According to r2SCAN meta-GGA, InGaTe3 (Cc) has a V/N of 34.6 Å3/atom.

According to MACE-MPA-0 (machine-learned potential), Sr$_{8}$Sn$_{6}$SiGe (Fmm2) has a V/N of 33.4 Å3/atom.

At the PET-OMat-S (machine-learned potential) level, ScHf$_{3}$N$_{4}$ (Pm$\bar{3}$m) shows a V/N of 11.6 Å3/atom.

At the SevenNet-0 (machine-learned potential) level, BaSc2S3 (P-3m1) shows a V/N of 22.2 Å3/atom.

According to DFT (PBEsol), AgAs$_{2}$ (P2$_{1}$/c) has a V/N of 22.1 Å3/atom.

According to TPSS, TiGe2 (Pnma) has a V/N of 16.3 Å3/atom. In the lab, TiGe2 (Fddd) shows a volume of 15.97 Å³/atom (diffraction).

At the DFT (PBEsol) level, AgTaSeS$_{2}$ (Cmcm) shows a V/N of 19.3 Å3/atom.

According to r2SCAN-L, MgYCu4 (F-43m) has a V/N of 15.5 Å3/atom.

According to r2SCAN meta-GGA, FeZn (P4/mmm) has a V/N of 12.5 Å3/atom.

At the DFT (PBEsol) level, Zr$_{6}$N$_{2}$O (Pnnm) shows a V/N of 15.7 Å3/atom.

According to PET-OMat-S (machine-learned potential), Sc$_{3}$Cu$_{2}$Al (P4/mmm) has a V/N of 18.0 Å3/atom.

At the PET-OMat-S (machine-learned potential) level, VNi$_{2}$Ga (P4/mmm) shows a V/N of 12.1 Å3/atom. Measurements on VNi2Ga (Fm-3m) find a volume of 12.23 Å³/atom (diffraction).

At the DFT (PBEsol) level, Sc$_{5}$Ru$_{4}$Au (P4/mmm) shows a V/N of 16.4 Å3/atom.

According to DFT (PBEsol), WRh$_{3}$Al$_{2}$ (P4/mmm) has a V/N of 13.5 Å3/atom.

According to rVV10, InAlSe3 (R3m) has a V/N of 26.5 Å3/atom.

At the r2SCAN meta-GGA level, InGa$_{2}$Al$_{2}$P$_{5}$ (Cm) shows a V/N of 21.4 Å3/atom.

At the DFT (PBEsol) level, Co$_{3}$AgCu$_{2}$ (Pm) shows a V/N of 11.9 Å3/atom.

At the r2SCAN meta-GGA level, HgS (P4$_{2}$/mnm) shows a V/N of 27.3 Å3/atom. When HgS (F-43m) is measured, the volume is 25.05 Å³/atom (diffraction).

At the DFT (PBEsol) level, MnFeZnAl (Pmmm) shows a V/N of 12.4 Å3/atom.

According to OFR2, Mg$_{12}$Zn$_{2}$AlGa (P4/mmm) has a V/N of 19.6 Å3/atom.

At the DFT (PBEsol) level, KNaNb$_{2}$O$_{6}$ (P4/mmm) shows a V/N of 12.4 Å3/atom.

At the PET-OMAD-S (machine-learned potential) level, Hg$_{4}$BeSTe$_{4}$ (Cm) shows a V/N of 30.1 Å3/atom.

According to MACE-MPA-0 (machine-learned potential), CaLaCuTe$_{3}$ (P2$_{1}$/m) has a V/N of 32.0 Å3/atom.

According to HSE06 hybrid DFT, NaAg$_{11}$Sb$_{4}$O$_{16}$ (P2) has a V/N of 14.0 Å3/atom.

At the PET-MAD-S 1.6 (machine-learned potential) level, Zr$_{3}$S$_{2}$ (Fmmm) shows a V/N of 19.6 Å3/atom.

According to MACE-MPA-0 (machine-learned potential), Co$_{2}$Fe (I4/mcm) has a V/N of 11.8 Å3/atom.

According to DFT (PBEsol), PdZrAs$_{2}$ (P4/nmm) has a V/N of 17.1 Å3/atom.

According to PET-OMat-S (machine-learned potential), Co4Ni (I4/m) has a V/N of 10.8 Å3/atom.

At the r2SCAN meta-GGA level, Mo2WNi3P3 (Amm2) shows a V/N of 12.1 Å3/atom.

According to r2SCAN meta-GGA, CdHg$_{3}$SSe$_{3}$ (Amm2) has a V/N of 28.6 Å3/atom.

According to MEAM (force field), Pd$_{2}$Ni (C2/m) has a V/N of 13.7 Å3/atom.

At the r2SCAN meta-GGA level, YNiAl$_{3}$ (Pnma) shows a V/N of 17.3 Å3/atom.